hybrid DFT (HSE06) gives Cd6SiTe8 in F-43m a theoretical lowest direct bandgap of 0.86 eV. hybrid DFT (HSE06) gives In2GeTe in I-42d a theoretical lowest direct bandgap of 0.50 eV and a theoretical band-gap energy (incl. SOC) of 0.31 eV. hybrid DFT (HSE06) gives Ag2SiSe3 in Cmc21 a theoretical lowest direct bandgap of 1.80 eV. hybrid DFT (HSE06) gives wolframite-type InTaO4 a theoretical lowest direct bandgap of 5.53 eV and a theoretical band-gap energy (incl. SOC) of 5.35 eV. hybrid DFT (HSE06) gives Zn2NCl in Pna21 a theoretical lowest direct bandgap of 3.54 eV. Experiment gives it a band gap of 3.21 eV. hybrid DFT (HSE06) gives SrGa2As2 in P2/m a theoretical lowest direct bandgap of 0.83 eV, a theoretical density of 5.11 g cm⁻³ and an energy relative to the most stable decomposition products of -19 meV per atom. Experiment gives it a density of 5.175 g/cm³ (monoclinic, 200 K, X-ray density). HSEsol predicts that Ga2GeTe in I-42d has a theoretical lowest direct bandgap of 1.10 eV, a theoretical density of 5.45 g cm⁻³ and an energy relative to the most stable decomposition products of -15 meV per atom. hybrid DFT (HSE06) predicts that Ba4In6O13 (barium indium oxide) in Iba2 has a theoretical lowest direct bandgap of 1.65 eV. r²SCANh gives Ni3AlO6 in R3 a theoretical lowest direct bandgap of 1.20 eV, a theoretical density of 5.62 g cm⁻³ and an energy relative to the most stable decomposition products of 78 meV per atom. hybrid DFT (HSE06) predicts that BaCdPF in P4/nmm has a theoretical lowest direct bandgap of 1.86 eV. hybrid DFT (HSE06) gives SrB4O7 in Pmn21 a theoretical lowest direct bandgap of 9.56 eV, a theoretical band-gap energy (incl. SOC) of 9.18 eV, a theoretical density of 4.02 g cm⁻³ and an energy relative to the most stable decomposition products of -6 meV per atom. In experiments on it, the optical gap is 10.33 eV (orthorhombic Pmn21, optical absorption edge) and the density is 4.01 g/cm³ (orthorhombic, single crystal). HSE06+D3 gives CaGeN2 in I-42d a theoretical lowest direct bandgap of 4.26 eV, a theoretical band-gap energy (incl. SOC) of 4.26 eV, a theoretical density of 4.62 g cm⁻³ and an energy relative to the most stable decomposition products of -149 meV per atom. hybrid DFT (HSE06) gives BaMg2F6 (barium magnesium fluoride) in Pnma a theoretical lowest direct bandgap of 9.09 eV. hybrid DFT (HSE06) predicts that CdSb-type ZnAs has a theoretical lowest direct bandgap of 1.39 eV and a theoretical band-gap energy (incl. SOC) of 0.89 eV. As measured, it has a band gap of 0.9 eV (diffuse reflectance). hybrid DFT (HSE06) predicts that tetragonal BaO2 in I4/mmm has a theoretical lowest direct bandgap of 3.82 eV and a theoretical band-gap energy (incl. SOC) of 3.81 eV. hybrid DFT (HSE06) gives β-BeO a theoretical lowest direct bandgap of 9.18 eV. Measurements on BeO (P63mc) find a band gap of 10.4 eV.